Ba$_2$LaTaO$_6$ in R-3, +2.4% (10-10) biaxial strain | DFT (r2SCAN) | lowest zone-centre optic mode frequency (negative when imaginary) 56.26 cm-1
PbCaS$_2$ in R-3m | PET-OMat-S (machine-learned potential) | shear modulus (VRH average) 31.60 GPa | Young's modulus (Voigt–Reuss–Hill average) 79.18 GPa | second-order elastic constant C$_{11}$ 88.90 GPa | second-order elastic constant C$_{12}$ 26.73 GPa | second-order elastic constant C$_{13}$ 40.08 GPa | second-order elastic constant C$_{33}$ 91.13 GPa
Ag3BiSe4 in C2/m | PET-OMAD-S (machine-learned potential) (remark: without LO-TO splitting) | highest Γ-point phonon frequency 195 cm-1
RbLi2Sb in Amm2 | hybrid DFT (HSE06) | calculated bandgap 1.15 eV
Al2PSb in P-4m2, +2% biaxial strain in the (110) plane, other dimensions held | hybrid DFT (HSE06) | calculated minimum direct band gap 1.209 eV
ordered Mg$_{0.2}$Hg$_{0.4}$Cd$_{0.4}$S in Imm2 | DFT (PBEsol) (remark: doubtful) | average high-frequency dielectric constant 7.522 | directionally averaged long-wavelength refractive index 2.743
Cu$_2$MnZrTe$_4$ in Fmm2 | SevenNet-0 (machine-learned potential) | shear modulus (VRH average) 11.01 GPa | Young's modulus (Voigt–Reuss–Hill average) 30.63 GPa | highest zone-center phonon frequency of the computed cell 194.9 cm-1 | Poisson's ratio (Hill) 0.391 | polycrystalline P-wave velocity 3.364 km/s | speed of sound (shear waves, polycrystal) 1.422 km/s
KNa$_2$TlBr$_3$Cl in Pm | DFT (PBEsol) | ΔE$_f$ -1.54 eV atom⁻¹
wurtzite boron arsenide, +1% (10-10) biaxial strain | BEEF-vdW | volume 14.3 Å^3/atom [lab value: unstrained BAs (F-43m): volume = 13.63 Å³/atom (diffraction)]
LaPdMnGe2 in I-4m2, at 10 GPa | DFT-LDA (remark: doubtful) | volume 16.4 Å^3/atom
VPd$_2$Ag in I4/mmm, keeping the VPd$_2$Cu lattice | PET-OMat-S (machine-learned potential) | highest zone-center phonon frequency of the computed cell 272.4 cm-1
GaAl3P3Sb in Pmm2 | optB88-vdW | CBM effective mass 0.22 m_0
Ba4SrO5 in I4/m, +2.25% shear strain between [110] and [001] | MACE-MPA-0 (machine-learned potential) | ΔE vs. the undeformed cell 1.162 meV atom⁻¹ | shear stress component 0.788 GPa
Li$_2$TlSbO$_4$ in I-42m | hybrid DFT (HSE06) | elastic-constant Debye temperature T$_D$ 197.7 K
Ti2CoPb in F-43m | hybrid DFT (HSE06) (remark: doubtful: it includes the strain energy of another functional's geometry) | ΔE$_f$ -0.02 eV atom⁻¹
hexagonal magnesium boron nitride, at 8 GPa | DFT (r2SCAN) | volume 11.6 Å^3/atom [lab value: Mg3BN3 (P63/mmc) at ambient pressure: volume = 12.46 Å³/atom (diffraction)]
BiSb$_3$S$_4$TeSe in Cm | r2SCAN+D3(BJ) | highest zone-center phonon frequency of the computed cell 269.9 cm-1 | mixing enthalpy with respect to Cm BiSb$_3$S$_4$Te$_2$ and Cm BiSb$_3$S$_4$Se$_2$ 1.705 meV atom⁻¹
Cs$_2$TeBr$_4$I$_2$ in C2/m | optB86b-vdW | hole effective mass m$_h$* harmonically averaged over directions 1.235 m_0
WAl in P4/mmm | AM05 | volume 15.2 Å^3/atom
Ba$_4$Y$_3$LuO$_{10}$ in Cm, -1% (010) biaxial strain | PET-OMat-S (machine-learned potential) | volume 18.7 Å^3/atom
ordered Hg$_{0.25}$Cd$_{0.75}$Se in P-43m | hybrid DFT (HSE06) | calculated bandgap 1.02 eV
MnFeInGa in Pmmm, -3% biaxial strain in the (010) plane, other dimensions held | hybrid DFT (HSE06) (remark: without LO-TO splitting) | highest Γ-point phonon frequency 235 cm-1
ordered BeS$_{0.5}$Se$_{0.5}$ in I-42d, at 12 GPa | DFT (r2SCAN) | lowest zone-centre optic mode frequency (negative when imaginary) 166.7 cm-1 | average high-frequency dielectric constant 5.482 | directionally averaged long-wavelength refractive index 2.341 | optical anisotropy Δn (n$_e$ − n$_o$) 0.000
KCaBN$_2$ in I-4m2 | DFT (PBEsol) (remark: without LO-TO splitting) | highest Γ-point phonon frequency 1650 cm-1
Hf$_3$W$_3$Ge$_2$Si in P-62m | MACE-MPA-0 (machine-learned potential) | volume 16.7 Å^3/atom
HfPtS$_2$Se$_2$ in P-3m1 | optB88-vdW (remark: without LO-TO splitting) | highest Γ-point phonon frequency 312 cm-1
LiAgAl$_2$Se$_4$ in I-42m, sheared by +5.4% between the [110] and [001] axes | mTASK | calculated minimum direct band gap 3.653 eV
GeAs$_2$Te$_4$ in R-3m, ε = -3.6% along [1-100], all other strain components zero | rVV10 | lowest zone-centre optic mode frequency (negative when imaginary) -69.67 cm-1
ordered Mg$_{0.5}$Zn$_{0.5}$S in I-42d | vdW-DF-cx | lowest zone-centre optic mode frequency (negative when imaginary) 77.97 cm-1
CsIrO$_2$ in R-3m | mBJ | CBM effective mass 0.78 m_0
ZrSnSe$_3$Te in P3m1 | rVV10 | density of electronic states g(E) within roughly 0.2 eV on either side of the Fermi level 0.283 states/eV per atom | shear modulus (VRH average) 12.86 GPa | Young's modulus (Voigt–Reuss–Hill average) 33.91 GPa | second-order elastic constant C$_{11}$ 78.47 GPa | second-order elastic constant C$_{12}$ 27.97 GPa | second-order elastic constant C$_{13}$ 13.62 GPa
copper germanium telluride in Imm2 | DFT (r2SCAN) (remark: without LO-TO splitting) | highest Γ-point phonon frequency 220 cm-1